DFT results

crystal; space group; system; expt.; functional; remark; result
Ge3Si4; R-3m; neutral Ge interstitial, 42-atom cell; -; PBEsol0+SOC; -; "theoretical widest gap near the Fermi level 0.838 eV; theoretical gap between filled and empty levels 0.838 eV"
GeSi3; P-4m2; (100) surface, 5.8 Å film, hydrogen-capped; -; HSE06; -; theoretical smallest direct gap 2.079 eV
Mg-Y compound Mg₂Y; I4₁/amd; -; -; HSE06; -; density of states within about 0.4 eV of the Fermi level 0.696 states/eV per atom
La₂MgGeO₆; R3̄; Eu_La defect, 1 in 6; -; PBEsol; -; "net spin moment of the cell 6 μB; largest spin moment on one atom 6.109 μB"
tantalum cobalt silicide Ta₂Co₃Si; P6₃/mmc; Sb_Si defect, 1 in 6; -; HSE06; -; substitution energy 1.76 eV
TaZn3; P4/mmm; Mn substituting for Ta, 1 in 8; -; PBEsol; -; "lattice constant a 2.825 Å; lattice constant c 7.239 Å; mean distance from the doped site to its 12 nearest neighbours 2.753 Å; change in volume per atom -0.694 %"
Al₂Ga₂NP₃; P3m1; (112̄0) facet, 3.7 Å film; -; SCAN+rVV10; -; electron affinity 3.47 eV
SbTe₅; P2/m; P_Sb defect, 1 in 4; -; PET-OMat-S (machine-learned potential); -; substitution energy 0.89 eV
Ga₂InAsSb₂; Imm2; -; -; PET-OMat-S+D3(BJ) (machine-learned potential); -; volume 28.6 Å³ per atom
CuGe2P3; Cc; -; CuGe2P3 (alloy, F-43m): Debye temperature = 429 K (from elastic constants, quoted from the elastic-constant study of Tu Hailing et al.); PET-OMAD-S (machine-learned potential); -; "shear modulus (Hill average) 42.45 GPa; Young's modulus (Hill average) 109.5 GPa; Poisson's ratio (Hill average) 0.290; longitudinal speed of sound in a polycrystal 5.705 km/s; transverse speed of sound in a polycrystal 3.104 km/s; elastic Debye temperature 386.7 K"
Ag-Cu-Zn compound AgCu₅Zn₄; P4/mmm; -; -; SevenNet-0 (machine-learned potential); -; "elastic constant C44 39.40 GPa; Poisson's ratio (Hill average) 0.443"
palladium zinc arsenide Pd₈Zn₂As; Immm; (001) facet, 6.6 Å film; -; r²SCAN+SOC; -; work function 4.94 eV
CuAl5; P4/mmm; (101) surface, 5.4 Å film; -; HISS; -; work function 4.25 eV
Ba₄SbBr₅; C2/m; (110) facet, 14.2 Å film; -; HSE06; -; theoretical band gap 2.08 eV
barium gold zinc arsenide Ba₃Au₂Zn₂As₄; P3̄m1; V_As⁰ defect (3-fold site), 33-atom cell; -; r2SCAN; doubtful; "net spin moment of the cell 0.334 μB; largest spin moment on one atom 0.021 μB"
Zr2Fe3Si; P63/mmc; -; -; r2SCAN; -; volume 14.6 Å³ per atom
scandium aluminum telluride ScAl₂Te₄; Imma; -; -; PET-MAD-S 1.6 (machine-learned potential); -; volume 29.5 Å³ per atom
Cd₆Se₅Te; Pmm2; Fᵢ⁰ defect, 24-atom cell, from the pure elements; -; r²SCAN+SOC; -; defect formation energy -2.12 eV
Ta-V-Mo compound Ta₈VMo; Cm; -; -; HSE06; -; theoretical band gap 0.00 eV
Y₄ZnC₂Bi; P6̄m2; (112̄0) facet, 5.4 Å film; -; PBEsol; -; density of states within about 0.2 eV of the Fermi level 0.829 states/eV per atom
strontium nickel hydride SrNiH₆; R3̄m; V_H⁰ defect, 32-atom cell, from the pure elements; -; LDA; doubtful; defect formation energy 1.15 eV
magnesium ruthenium cobalt silicide MgRuCoSi; F4̄3m; -; -; r2SCAN; -; "lattice constant a 5.807 Å; density 7.203 g/cm³; mean distance to the nearest neighbour 2.515 Å; shortest distance between two atoms 2.515 Å"
AgScSrSSe₂; Cmcm; -; -; PBEsol; -; theoretical smallest direct gap 1.131 eV
BaCaCdSb2; Cmc21; neutral Sb-on-Cd antisite, 30-atom cell; -; PBEsol; doubtful: the moment doesn't fit the electron count, so bands are partly filled on this k-mesh; theoretical gap between filled and empty levels 0.000 eV